DFT results

crystal & space group & case & theory & remark & formation energy [eV/atom] & expt. \\
\hline
Sb2Te3 & No. 43 & - & MS-B86bl & doubtful: it relaxed to a cell whose proportions differ from the given one's by over 8% & -0.05 & Sb2Te3 (rhombohedral, R-3m): formation enthalpy -56.5 kJ/mol, or -0.117 eV/atom (298 K) \\
TaV4Si & No. 65 & - & r2SCAN meta-GGA & - & -0.19 & - \\
spinel CdAl2O4 & - & - & TPSS & doubtful: it includes the strain energy of another functional's geometry & -2.52 & formation enthalpy -1917 kJ/mol (298 K, Kubaschewski's thermochemical tables) \\
Hf2ZrScAl6 & No. 5 & - & r2SCAN meta-GGA & - & -0.49 & - \\
BaPdZn2 & No. 160 & - & HSE06 hybrid DFT & doubtful: it includes the strain energy of another functional's geometry & -0.50 & - \\
Ca4PdN2 & No. 63 & - & WC & doubtful: it includes the strain energy of another functional's geometry & -0.74 & - \\
MgAcReO6 & P312 & - & SevenNet-0 (machine-learned potential) & - & -2.43 & - \\
Cs2AgGaCl6 & Fm-3m & - & DFT-LDA & doubtful: it includes the strain energy of another functional's geometry & -1.58 & - \\
Fe4CoNi15 & No. 123 & - & r2SCAN meta-GGA & - & -0.10 & - \\
Ba4Zn2PNAs2 & Pm & - & AM05 & doubtful: it includes the strain energy of another functional's geometry & -0.77 & - \\
ordered Zr0.5Ti0.5TaGe & No. 63 & - & r2SCAN meta-GGA & - & -0.60 & - \\
Ti7Co6 & R-3m & - & vdW-DF2 & doubtful: it includes the strain energy of another functional's geometry & -0.30 & - \\
Ca4N2ClI & R-3m & - & r2SCAN meta-GGA & - & -1.62 & - \\
PtNi6Zn2 & No. 12 & - & MACE-MPA-0 (machine-learned potential) & - & -0.14 & - \\
Ni2BiS & No. 51 & ultrathin sheet, 1 layer & DFT-LDA & doubtful: it includes the strain energy of another functional's geometry & -0.21 & - \\
FeCo2B & No. 62 & - & r2SCAN meta-GGA & - & -0.19 & - \\